Calculated properties

When intermetallic CaTi2Pt3 (P4/mmm) is calculated with PBEsol, the bulk modulus K is 123 GPa.
When Ga2BNP2 (Cm) is calculated with PBEsol, the bulk modulus K is 131 GPa.
When intermetallic TaTiZn4 (Pmmm) is calculated with PBEsol, the bulk modulus K is 141 GPa.
We ran PET-MAD-S 1.6 (machine-learned potential) on intermetallic Mg2ZnGa5 (Cmmm) and found that its bulk modulus K is 56 GPa.
We ran PET-OMat-S (machine-learned potential) on tristrontium tungstate (C2/m) and found that its bulk modulus K is 103 GPa.
We ran PBEsol on the copper chromium aluminum oxide Cu2CrAlO4 (C2/m) and found that its bulk modulus K is 175 GPa.
When intermetallic LaCuAl (P-62m) is calculated with SevenNet-0 (machine-learned potential), the bulk modulus K is 64 GPa.
We ran PBEsol on α-potassium hydrogen difluoride and found that its bulk modulus K is 29 GPa. In experiments on it, the bulk modulus is 25.1 GPa (powder).
When intermetallic NbMo3 (Fm-3m) is calculated with rev-vdW-DF2, the bulk modulus K is 248 GPa.
We ran PBEsol on Ta3ZrC4 (Pmmm) and found that its bulk modulus K is 316 GPa.
We ran HSE12 on Zn2BC2 (I4/mmm) and found that its bulk modulus K is 136 GPa.
We ran rVV10 on In4Sb2S3 (P-3m1) and found that its bulk modulus K is 41 GPa.
When intermetallic AuAg2Zn (I-4m2) is calculated with PBEsol, the bulk modulus K is 131 GPa.
When intermetallic Y2ZnFe3 (R-3m) is calculated with PET-OMat-S (machine-learned potential), the bulk modulus K is 75 GPa.
When intermetallic TaIrCu (Imm2) is calculated with SevenNet-0 (machine-learned potential), the bulk modulus K is 211 GPa.
We ran rVV10 on ordered GaTe0.5S0.5 (P63mc) and found that its bulk modulus K is 30 GPa.